Simulation summary

Q: What does WC give for CsCrSe2 (R-3m) (remark: without LO-TO splitting)?
A: The top zone-centre optical mode is 250 1/cm.

In experiments on unstrained MoB2 (P6/mmm), the volume is 8.36 Å³/atom (diffraction).
Q: What does WC give for alpha-MoB2 (+1.5% isotropic strain within the (11-20) plane)?
A: The cell volume per atom is 8.8 Å³ per atom.

Task: estimate the DFT (r2SCAN) result for Pb7SnSe8 (Fm-3m) (+1% biaxial strain in the (001) plane).
Answer: strain energy 2.352 meV/atom and avg. in-plane stress (+ = tension) 1.307 GPa

Task: estimate the DFT (r2SCAN) result for Zr6N (P-31m).
Answer: cell volume per atom 20.7 Å³ per atom

Task: estimate the hybrid DFT (HSE06) result for cubic LiCo2Si (Fm-3m, #225).
Answer: ΔEf -0.20 eV per atom

Task: estimate the BEEF-vdW result for monoclinic MnNbSe5 (P2_1/m, #11) (remark: not the ground state).
Answer: density of states within about 0.4 eV of the Fermi energy 0.357 states/eV per atom, spin polarization near EF 45.87 % and highest spin moment of any atom 3.463 Bohr magnetons

Q: What does DFT-PBEsol give for MoPtCo6 (P4/mmm)?
A: The computed E_gap is 0.00 eV.

Q: What does MACE-MPA-0 (machine-learned potential) give for tetragonal YLi2SbS4 (I-4m2, #119)?
A: The ΔEf is -1.25 eV per atom.

Q: What does DFT (r2SCAN) give for ScNaCs2Cl6 double perovskite (-2% isotropic strain within the (001) plane)?
A: The strain energy is 3.987 meV/atom and the avg. in-plane stress (+ = tension) is -1.163 GPa.

Task: estimate the DFT-PBEsol result for trigonal MoTa3N2 (P3m1, #156) (-1.5% isotropic strain within the (0001) plane).
Answer: cell volume per atom 12.8 Å³ per atom

Q: What does TM give for orthorhombic Rh2Cr (Pnma, #62) (remark: doubtful: it includes the strain energy of another functional's geometry)?
A: The ΔEf is -0.07 eV per atom.

Task: estimate the hybrid DFT (HSE06) result for trigonal Al3Ni2Ru (P-3m1, #164).
Answer: ΔEf -0.76 eV per atom

Q: What does DFT (LDA) give for monoclinic Cu3Ir (C2/m, #12) (+1% isotropic strain within the (001) plane)?
A: The density of states within about 0.2 eV of the Fermi energy is 0.671 states/eV per atom and the average Fermi velocity is 3.814 10⁵ m/s.

Task: estimate the DFT-PBEsol result for hexagonal Mn7Pt (P-6m2, #187) (remark: without LO-TO splitting).
Answer: top zone-centre optical mode 305 1/cm

Q: What does DFT-PBEsol give for cubic Co3PuC (Pm-3m, #221)?
A: The magnetization M is 0.97 μB/atom.

When Cu (Fm-3m) is measured, the volume is 11.60 Å³/atom (diffraction).
Task: estimate the LAK result for hcp Cu (P6_3/mmc, #194).
Answer: cell volume per atom 12.2 Å³ per atom